Calculated properties

BiK3As6Se12 [P-3] by r²SCAN+D3(BJ) => calculated maximum gap around the Fermi energy 1.736 eV, calculated occupied-unoccupied gap 1.736 eV
CdPb2Se3 [P-3m1], neutral Pb-on-Cd antisite, 24-atom cell by HSE06 => calculated maximum gap around the Fermi energy 0.599 eV, calculated occupied-unoccupied gap 0.599 eV
CuSrSF [P4/nmm] by LDA+U => calculated maximum gap around the Fermi energy 1.980 eV, calculated occupied-unoccupied gap 1.980 eV [expt.: band gap 3.1 eV]
Cd2Zn4STe5 [P1], Li substituting for Zn (site 2 of 4), 1 in 8 by HSE06 => calculated maximum gap around the Fermi energy 1.812 eV, calculated occupied-unoccupied gap 0.000 eV
SnSi2As4 [P-42m] by HSE06 => calculated maximum gap around the Fermi energy 0.305 eV, calculated occupied-unoccupied gap 0.305 eV
PNO [Cc], F-on-O substitution, 1 in 12 by GW (G0W0 from r²SCAN) (remark: doubtful) => calculated maximum gap around the Fermi energy 3.833 eV
NiCr2TiO6 [R3], neutral Ti-on-Cr antisite (site 1 of 2), 40-atom cell by HSE06 => calculated maximum gap around the Fermi energy 2.664 eV, calculated occupied-unoccupied gap 0.628 eV, cell spin magnetic moment 14 μ_B, highest spin moment of any atom 2.916 μ_B
Zn3Hg2Se5 [Cm], neutral Se vacancy (site 2 of 5), 30-atom cell by r²SCANh => calculated maximum gap around the Fermi energy 1.105 eV, calculated occupied-unoccupied gap 1.105 eV
IrNaK2Cl6 [I4/m], neutral K vacancy, 30-atom cell by PBEsol => calculated maximum gap around the Fermi energy 1.660 eV, calculated occupied-unoccupied gap 0.000 eV
TlYP2Se6 [P2_1] by HSE06 => calculated maximum gap around the Fermi energy 2.382 eV, calculated occupied-unoccupied gap 2.382 eV
calcite-type iron(III) borate by N12 => calculated maximum gap around the Fermi energy 0.368 eV, calculated occupied-unoccupied gap 0.368 eV
K5AuO2Te [P4/mmm], Pt substituting for Au, 1 in 4 by HSE06 (remark: doubtful) => calculated maximum gap around the Fermi energy 1.808 eV
BiGaO3 [R-3], S substituting for O, 1 in 24 by DD-RSH-CAM => calculated maximum gap around the Fermi energy 4.764 eV, calculated occupied-unoccupied gap 4.764 eV
In3Sc3Y2N8 [C2/m], Lu-on-Y substitution, 1 in 4 by PBEsol => calculated maximum gap around the Fermi energy 1.302 eV, calculated occupied-unoccupied gap 1.302 eV
caesium hexafluoroplatinate(IV) [P-3m1], Sr-on-Cs substitution, 25% Sr by r2SCAN => calculated maximum gap around the Fermi energy 2.068 eV, calculated occupied-unoccupied gap 1.547 eV
HgK2Rb2P2 [R-3m], In-on-Hg substitution, 1 in 4 by PBEsol => calculated maximum gap around the Fermi energy 0.556 eV, calculated occupied-unoccupied gap 0.000 eV
ZnCd3Se3Te [R3m], neutral Se-on-Te antisite, 32-atom cell by HSE06 => calculated maximum gap around the Fermi energy 1.472 eV, calculated occupied-unoccupied gap 1.472 eV
NaLi2InF6 [R3], Pb substituting for Li (site 1 of 2), 1 in 8 by HSE06 => calculated maximum gap around the Fermi energy 5.303 eV, calculated occupied-unoccupied gap 0.000 eV
AlCoIrTa [R3m], Cd-on-Al substitution, 1 in 8 by r2SCAN => calculated maximum gap around the Fermi energy 0.388 eV, calculated occupied-unoccupied gap 0.000 eV
SnTi2Sr3O9 [P-3m1], neutral Ti-on-Sr antisite (site 1 of 2), 30-atom cell by PBEsol (remark: doubtful: the cell's symmetry or starting geometry may have kept it from a lower structure) => calculated maximum gap around the Fermi energy 1.921 eV, calculated occupied-unoccupied gap 0.000 eV
AlAgSiSe4 [I-4], Mn-on-Ag substitution, 1 in 5 by r²SCAN+rVV10 => calculated maximum gap around the Fermi energy 1.823 eV, calculated occupied-unoccupied gap 0.193 eV
SnPb3S4 [Pmn2_1], neutral Sn-on-Pb antisite (site 1 of 2), 32-atom cell by r2SCAN => calculated maximum gap around the Fermi energy 0.811 eV, calculated occupied-unoccupied gap 0.811 eV
MgGeAs2 [I-42d], Ga substituting for Mg, 1 in 8 by LDA => calculated maximum gap around the Fermi energy 0.212 eV, calculated occupied-unoccupied gap 0.000 eV
In2CuAgSe2Te2 [C2], neutral Te vacancy, 32-atom cell by HSE06 => calculated maximum gap around the Fermi energy 0.585 eV, calculated occupied-unoccupied gap 0.585 eV